crystal; space group; case; theory; calculated smallest direct gap [eV]; experiment
matlockite-type BaFI; -; -; PBE0; 5.608; -
trigonal ZnSiN2 (zinc silicon nitride); P3m1, #156; +2.25% (0001) biaxial strain, out-of-plane dimension fixed; GLLB-SC; 1.542; -
GeSi2O6; C2; -; HSEsol; 6.575; -
tetragonal InN2Sc; P4/mmm, #123; under +1.12% shear between [100] and [001]; HSE06; 2.058; -
rhombohedral Al2AsSb; R3m, #160; (0001) biaxial strain, ε = -2.4%; MS2; 1.045; -
rhombohedral AsIZn2; R3m, #160; (0001) biaxial strain, ε = +1%; HSE06@PBE; 1.175; -
hexagonal zinc telluride; P63mc, #186; -; GW (G₀W₀@PBE); 1.960; ZnTe (P63mc): band gap 2.3 eV (nanostructure, micro-photoluminescence of single nanowires at room temperature)
monoclinic PtS4Zr; P2/m, #10; +1.6% (100) biaxial strain, out-of-plane dimension fixed; PBEsol; 0.786; -
cubic zirconia; Fm-3m, #225; -; revPBE; 3.850; ZrO2 (monoclinic, P21/c): smallest direct gap 5.3 eV (electron energy loss spectroscopy)
orthorhombic O4SbSc; Cmmm, #65; under +5.4% shear between [001] and [010]; HSEsol; 2.963; -
trigonal Hg2S3SeZn2; P3m1, #156; -; HSE06; 1.223; -
pre-perovskite lead titanate; I4/m, #87; (110) biaxial strain, ε = -2.25%; PBE0; 4.494; -